calcium nitride bromide (Ca2NBr) (R-3m, #166)
functional: HSE06
V/N: 20.4 Å3/atom

fergusonite yttrium orthoniobate (C2/c, #15)
functional: HSE06
V/N: 12.2 Å3/atom
experiment: volume = 12.36 Å³/atom (diffraction)

HfMnSi (P-62m, #189)
functional: r2SCAN
V/N: 15.7 Å3/atom

potassium hexafluorobismuthate(V) (KBiF6) (Fm-3m, #225)
functional: PBE
V/N: 26.1 Å3/atom
experiment: KBiF6 (P-4c2): volume = 17.33 Å³/atom (diffraction)

YMn2Al3 (Cmmm, #65)
functional: r2SCAN
V/N: 17.8 Å3/atom

RuRh7Ga8 (Pm-3m, #221)
functional: r2SCAN
V/N: 13.5 Å3/atom

LiBaNbS4 (I-4, #82)
functional: r2SCANh
V/N: 27.1 Å3/atom

Rb3AgSe (Pnma, #62)
functional: r2SCAN
V/N: 49.8 Å3/atom

CsAgO (I4/mmm, #139)
functional: PBE
V/N: 28.5 Å3/atom
experiment: volume = 26.96 Å³/atom (diffraction)

KNiCoF6 (P4mm)
functional: r2SCAN+U
V/N: 13.6 Å3/atom

RbV3Sb5 (P6/mmm, #191)
functional: r2SCAN+rVV10
V/N: 26.4 Å3/atom

Cs18Cu5O6Te6 (P-1, #2)
functional: r2SCAN
V/N: 41.0 Å3/atom

Sr4AsS2 (Cmmm, #65)
functional: r2SCAN+rVV10
V/N: 32.9 Å3/atom

PdTcCl6 (P-1, #2)
functional: r2SCAN+rVV10
V/N: 22.4 Å3/atom

Nb5Pt3B (P63/mcm, #193)
functional: r2SCAN
V/N: 15.8 Å3/atom

ZrNi4Rh (F-43m, #216)
functional: PBEsol
V/N: 12.4 Å3/atom

RbNa2BO3 (Pmmn, #59)
functional: r2SCAN
V/N: 18.9 Å3/atom

Y4Zn2Bi3 (P63/mmc, #194)
functional: r2SCAN
V/N: 27.7 Å3/atom

Zr2Co3Si (P63/mmc, #194)
functional: r2SCAN
V/N: 13.6 Å3/atom

LuCu2ScS4 (Pmc21, #26)
functional: r2SCAN
V/N: 18.8 Å3/atom

CsKV2Cl6 (Pmmn, #59)
functional: r2SCAN+rVV10
V/N: 25.2 Å3/atom

La4Au3Zn4Si3 (Amm2)
functional: r2SCAN
V/N: 22.1 Å3/atom

elpasolite cesium sodium lanthanum chloride
functional: HSE06
V/N: 34.2 Å3/atom

LuFe2Ge2 (Pbcm)
functional: r2SCAN
V/N: 15.2 Å3/atom